crystal; symmetry; case; functional; remark; result; measured
anatase hafnium oxide; -; -; CHGNet 0.3.0 (machine-learned potential); -; volume 14.2 Å³/atom; HfO2 (P21/c): volume = 11.53 Å³/atom (diffraction)
Ag2CuSn; Pmn21; -; DFT-PBEsol; -; "lattice constant a 4.604 Å; lattice constant b 4.976 Å; lattice constant c 5.858 Å; density 9.848 g/cm³; mean distance to the nearest neighbour 2.805 Å; shortest distance between two atoms 2.797 Å"; -
rhombohedral GeSi3; R3m; -; DFT-PBEsol; -; "lattice constant a 3.888 Å; lattice constant c 76.14 Å"; -
Se; Pbam; (110) surface, 10.9 Å film; DFT-PBEsol; doubtful: differences from other cells or methods may come from unequal k-meshes, smearings or other settings; surface energy 0.12 J/m2; Se (P3121): mean surface energy = 0.291 J/m² (sessile drop)
rutile germanium dioxide; P4_2/mnm; N substituting for O (NO), sublattice concentration 1/16; r2SCAN+rVV10; -; "net spin moment of the cell 1 μB; largest spin moment on one atom 0.622 μB"; -
BaPtP; P213; neutral C interstitial, 24-atom cell; DFT-PBEsol; -; density of states within about 0.4 eV of the Fermi level 0.393 states/eV per atom; -
tetragonal Hf3Ge2; P4/mbm; neutral Hf-site vacancy (VHf) (6-fold site), 30-atom host supercell; DFT (r2SCAN); -; density of states within about 0.4 eV of the Fermi level 0.595 states/eV per atom; -
AlInSe2; -; 2D form; MACE-MPA-0+D3(BJ) (machine-learned potential); -; highest zone-centre vibration of the computed cell 383.2 cm⁻¹; -
monoclinic ZrHf3Se8; C2/m; 2D form, 1-layer; r2SCAN+D3(BJ); -; theoretical band gap 0.92 eV; -
WMo3S8; -; 2D form; PET-OMat-S+D3(BJ) (machine-learned potential); doubtful: the cell and its end members may not have kept one structure; energy of mixing from MoS2 and WS2 as such sheets -0.676 meV/atom; -
Zr2Si; I4/mcm; (101) surface, 4.1 Å film; DFT-PBEsol; -; work function 3.51 eV; -
GeTi3O8; R3m; -; AM05; doubtful: it includes the strain energy of another functional's geometry; formation energy -2.67 eV/atom; -
MnFe2Ni3; Pmmm; -; MACE-MPA-0 (machine-learned potential); without LO-TO splitting; highest zone-center phonon 254 cm-1; -
monoclinic Al2In2ScYN6; C2; -; DFT-PBE; -; "density 5.952 g/cm³; mean distance to the nearest neighbour 2.150 Å; lattice constant a 5.612 Å; lattice constant b 9.529 Å; lattice constant c 5.602 Å; β of the conventional cell 110.9 °"; -
spinel magnesium thiochromite; -; Pd substituting for Cr (PdCr), with 25% palladium; LAK; -; "net spin moment of the cell 8.094 μB; largest spin moment on one atom 3.009 μB"; -
Ru2Pt; Immm; (001) surface, 4.1 Å film; DFT-PBEsol; -; work function 4.34 eV; -